Compound; Symmetry; Case; Theory; Calculated largest spacing between adjacent energy levels near the Fermi level [eV]; Calculated energy gap between occupied and unoccupied states [eV]; experiment
ordered Ge₀.₂₅Si₀.₇₅O₂; Cmmm, no. 65; -; DFT-PBE; 3.898; 3.898; -
CuAu-ordered GaAlAs2; P-4m2; -; HSE06@PBE; 1.765; 1.765; -
β-InSe; P63/mmc; neutral Se vacancy, under +1.5% of biaxial strain in the (0001) plane, 32-atom cell; PBE+D3(BJ); 0.315; 0.315; undoped InSe (P63/mmc): band gap = 1.34 eV (single crystal, 17 K, optical absorption edge)
Zr2GeSiO8; I-4; Hf substituting for Zr (site 2 of 2), 1 in 4; DFT-HSE06; 5.811; 5.811; -